- Cd2ZnSe3 (I-4m2), +1% biaxial strain in the (001) plane: r2SCAN electron band mass 0.10 m_0
- Cd6SeTe5 (P3m1): PBEsol atomic volume 33.3 Å3/atom
- 4H-SiC, started as P63mc (form 1): PBE (remark: doubtful: it includes the strain energy of another functional's geometry) E<sub>form</sub> -0.24 eV atom⁻¹; vs measured: formation enthalpy = -66.6 kJ/mol (4H)
- ordered GaP<sub>0.5</sub>Sb<sub>0.5</sub> (P-4m2, #115), +2.4% biaxial strain in the (001) plane: PBE lattice strain Δd/d<sub>0</sub> of the (001) planes -1.989 %
- A-La<sub>2</sub>O<sub>3</sub>: r2SCAN bulk modulus B<sub>0</sub> 123 GPa; vs measured: bulk modulus = 102 GPa (powder, high-pressure X-ray diffraction)
- SrVSn<sub>2</sub>Si<sub>2</sub> (Amm2, #38): PBEsol magnetization M 0.41 μ_B/atom
- ordered Hf<sub>0.5</sub>Zr<sub>0.5</sub>S<sub>2</sub>, freestanding sheet, +2.4% uniaxial strain along a shortest lattice vector: PBEsol lowest q = 0 optical phonon frequency ν<sub>opt</sub> (minus sign if imaginary) 57.28 1/cm
- ZrSiS<sub>4</sub> (Cmmm, #65): SevenNet-l3i5 (machine-learned potential) lowest q = 0 optical phonon frequency ν<sub>opt</sub> (minus sign if imaginary) -94.41 1/cm